Compound, Symmetry, System, Theory, Remark, Result, experimental value
TaS2, P-3m1, on the lattice of HfS2, LDA, -, elastic constant C13 1.17 GPa; elastic constant C33 32.54 GPa; elastic constant C44 18.78 GPa; Poisson's ratio (Hill average) 0.099, -
alpha-Ti, P63/mmc, -, PBEsol, -, elastic constant C13 82.89 GPa; elastic constant C33 199.6 GPa; elastic constant C44 41.48 GPa; Drude plasma energy (mean over directions) 3.955 eV; Drude plasma energy (in the basal plane) 3.919 eV; Drude plasma energy (along c) 4.025 eV, "C13 69 GPa (α, hexagonal close-packed, single crystal, 298 K, adiabatic), C33 180.7 GPa (single crystal), C44 47 GPa (hcp, single crystal), plasma energy 2.52 eV (Drude fit by eye to infrared optical constants)"
Al2 As1 P1, "R3m, No. 160", -, PBEsol, -, elastic constant C13 42.18 GPa; elastic constant C33 153.4 GPa; elastic constant C44 37.42 GPa; Poisson's ratio (Hill average) 0.273; Vickers hardness (empirical estimate) 6.417 GPa; longitudinal speed of sound in a polycrystal 6.660 km/s, -
Al1 N4 Sc1 Y2, "P-42m, No. 111", -, PBEsol, -, elastic constant C13 128.1 GPa; elastic constant C33 142.3 GPa; elastic constant C44 52.34 GPa, -
Ga1 Na1 S2, "I4/mcm, No. 140", -, PBEsol, -, elastic constant C13 10.83 GPa; elastic constant C33 133.1 GPa; elastic constant C44 14.03 GPa; Poisson's ratio (Hill average) 0.283; longitudinal speed of sound in a polycrystal 4.286 km/s; transverse speed of sound in a polycrystal 2.357 km/s, -
Cd1 O2 Pd1, "P4/mmm, No. 123", -, PBE, -, elastic constant C13 64.52 GPa; elastic constant C33 126.6 GPa; elastic constant C44 7.33 GPa; Poisson's ratio (Hill average) 0.403, -
Al2 Se1 Te1, "P3m1, No. 156", -, r2SCAN+D3(BJ), -, elastic constant C13 8.68 GPa; elastic constant C33 29.34 GPa; elastic constant C44 7.66 GPa; Poisson's ratio (Hill average) 0.247, -
1T-TiSe2, -, -, PBE+D3(BJ), -, elastic constant C13 17.76 GPa; elastic constant C33 62.01 GPa; elastic constant C44 22.66 GPa; Poisson's ratio (Hill average) 0.214, "C33 39 GPa (trigonal, single crystal, inelastic neutron scattering), C44 14.3 GPa (trigonal, single crystal, inelastic neutron scattering)"
Cd4HgS5, I-4, -, PBEsol, -, elastic constant C13 54.86 GPa; elastic constant C33 73.81 GPa; elastic constant C44 25.89 GPa, -
As1 Ba1 Nb1 O6, "P312, No. 149", -, PBE, -, elastic constant C13 47.31 GPa; elastic constant C33 107.5 GPa; elastic constant C44 30.87 GPa; Poisson's ratio (Hill average) 0.321; longitudinal speed of sound in a polycrystal 5.415 km/s; transverse speed of sound in a polycrystal 2.780 km/s, -
Hf1 Te2, "P-3m1, No. 164", -, PBE+D3(BJ), -, elastic constant C13 13.94 GPa; elastic constant C33 55.42 GPa; elastic constant C44 22.38 GPa, -
Cr2 In1, "I4/mmm, No. 139", -, PBEsol, -, elastic constant C13 132.4 GPa; elastic constant C33 221.8 GPa; elastic constant C44 95.42 GPa; Poisson's ratio (Hill average) 0.284; longitudinal speed of sound in a polycrystal 5.869 km/s; transverse speed of sound in a polycrystal 3.224 km/s, -
Ge1 Hg1 Te2, "R-3m, No. 166", -, PBE, -, elastic constant C13 37.64 GPa; elastic constant C33 70.47 GPa; elastic constant C44 19.06 GPa; Poisson's ratio (Hill average) 0.326; longitudinal speed of sound in a polycrystal 3.080 km/s; transverse speed of sound in a polycrystal 1.566 km/s, -
Cl2 I1 Na3, "P-3m1, No. 164", -, PBE, -, elastic constant C13 13.49 GPa; elastic constant C33 33.28 GPa; elastic constant C44 13.16 GPa, -
Fe1 Ge1 Ir2 Ni4, "P4/mmm, No. 123", -, PBE, -, elastic constant C13 160.6 GPa; elastic constant C33 312.1 GPa; elastic constant C44 127.4 GPa; largest spin moment on one atom 2.876 μB, -
α-LiBi, -, -, r²SCAN, -, elastic constant C13 19.13 GPa; elastic constant C33 50.91 GPa; elastic constant C44 6.03 GPa; Poisson's ratio (Hill average) 0.334; longitudinal speed of sound in a polycrystal 2.761 km/s; transverse speed of sound in a polycrystal 1.378 km/s, -
hcp Ru, P63/mmc, -, r²SCAN, -, elastic constant C13 187.4 GPa; elastic constant C33 698.8 GPa; elastic constant C44 200.9 GPa; Poisson's ratio (Hill average) 0.241; longitudinal speed of sound in a polycrystal 7.091 km/s; transverse speed of sound in a polycrystal 4.141 km/s, "C13 168.2 GPa (hcp, single crystal, 298 K), C33 633.7 GPa (hcp, single crystal, 173 K), C44 180.6 GPa (hexagonal, single crystal, 298 K), Poisson's ratio 0.25 (hcp, 298 K, annealed), longitudinal speed of sound 6530 m/s, or 6.53 km/s, transverse speed of sound 3740 m/s (hcp)"
Al1 In1 N3 Sc1, "P3m1, No. 156", -, PBEsol, -, elastic constant C13 99.81 GPa; elastic constant C33 439.1 GPa; elastic constant C44 112.4 GPa; Poisson's ratio (Hill average) 0.251; longitudinal speed of sound in a polycrystal 8.043 km/s; transverse speed of sound in a polycrystal 4.637 km/s, -
Pt1 Y2 Zn1, "P4/mmm, No. 123", -, PBE, -, elastic constant C13 54.30 GPa; elastic constant C33 107.9 GPa; elastic constant C44 37.51 GPa; Poisson's ratio (Hill average) 0.299; longitudinal speed of sound in a polycrystal 3.934 km/s; transverse speed of sound in a polycrystal 2.108 km/s, -
δ-WN, "P-6m2, No. 187", -, PBE, -, elastic constant C13 257.1 GPa; elastic constant C33 694.0 GPa; elastic constant C44 108.8 GPa; Poisson's ratio (Hill average) 0.308; longitudinal speed of sound in a polycrystal 6.122 km/s; transverse speed of sound in a polycrystal 3.224 km/s, -
O6 Pb1 Sn1 Ti2, "R-3, No. 148", -, PBE, -, elastic constant C13 44.18 GPa; elastic constant C33 118.9 GPa; elastic constant C44 20.03 GPa; Poisson's ratio (Hill average) 0.330; longitudinal speed of sound in a polycrystal 5.006 km/s; transverse speed of sound in a polycrystal 2.520 km/s, -
Ba1 Hf1 O6 Sn1 Sr1, "P4/nmm, No. 129", -, r²SCAN, -, elastic constant C13 88.48 GPa; elastic constant C33 331.8 GPa; elastic constant C44 95.69 GPa, -
Ga1 In1 S2, "P-6m2, No. 187", -, PBE+D3(BJ), -, elastic constant C13 12.26 GPa; elastic constant C33 36.24 GPa; elastic constant C44 10.14 GPa; Poisson's ratio (Hill average) 0.256, -
Al2 Pb1, "I4/mmm, No. 139", -, rev-vdW-DF2, doubtful: it relaxed to a cell whose proportions differ from the given one's by over 8%, elastic constant C13 44.40 GPa; elastic constant C33 51.95 GPa; elastic constant C44 6.03 GPa; Poisson's ratio (Hill average) 0.447; longitudinal speed of sound in a polycrystal 2.826 km/s; transverse speed of sound in a polycrystal 0.875 km/s, -
B2 Nb1, "P6/mmm, No. 191", cell parameters taken from VB2, PBEsol, -, elastic constant C13 407.3 GPa; elastic constant C33 902.0 GPa; elastic constant C44 439.8 GPa; Poisson's ratio (Hill average) 0.238; longitudinal speed of sound in a polycrystal 11.26 km/s; transverse speed of sound in a polycrystal 6.605 km/s, -
Cd2SSe, P-4m2, -, PBEsol, -, elastic constant C13 50.74 GPa; elastic constant C33 69.18 GPa; elastic constant C44 23.63 GPa; Poisson's ratio (Hill average) 0.369; longitudinal speed of sound in a polycrystal 3.872 km/s; transverse speed of sound in a polycrystal 1.766 km/s, -
RuCoAl2, P4/mmm, -, LDA, -, elastic constant C13 152.9 GPa; elastic constant C33 361.2 GPa; elastic constant C44 137.2 GPa; Poisson's ratio (Hill average) 0.263; longitudinal speed of sound in a polycrystal 7.145 km/s; transverse speed of sound in a polycrystal 4.050 km/s, -
Mg5S2Se2Te, I-4m2, -, optB88-vdW, -, elastic constant C13 39.64 GPa; elastic constant C33 50.59 GPa; elastic constant C44 21.64 GPa; Poisson's ratio (Hill average) 0.347; longitudinal speed of sound in a polycrystal 4.763 km/s; transverse speed of sound in a polycrystal 2.306 km/s, -
F1 Pb2 Sb1, "P4/mmm, No. 123", -, RPBE, -, elastic constant C13 23.19 GPa; elastic constant C33 50.14 GPa; elastic constant C44 20.00 GPa; Poisson's ratio (Hill average) 0.294; longitudinal speed of sound in a polycrystal 2.922 km/s; transverse speed of sound in a polycrystal 1.578 km/s, -
C6 Pb1 Si5, "P31m, No. 157", -, PBE, -, elastic constant C13 50.62 GPa; elastic constant C33 473.0 GPa; elastic constant C44 126.5 GPa; Poisson's ratio (Hill average) 0.178; longitudinal speed of sound in a polycrystal 8.852 km/s; transverse speed of sound in a polycrystal 5.538 km/s, -
Al1 Cu2 Hf1, "P4mm, No. 99", -, PBE, -, elastic constant C13 105.7 GPa; elastic constant C33 160.1 GPa; elastic constant C44 75.30 GPa; Poisson's ratio (Hill average) 0.332, -
B2NP, R3m, -, optB88-vdW, -, elastic constant C13 65.93 GPa; elastic constant C33 591.4 GPa; elastic constant C44 182.6 GPa, -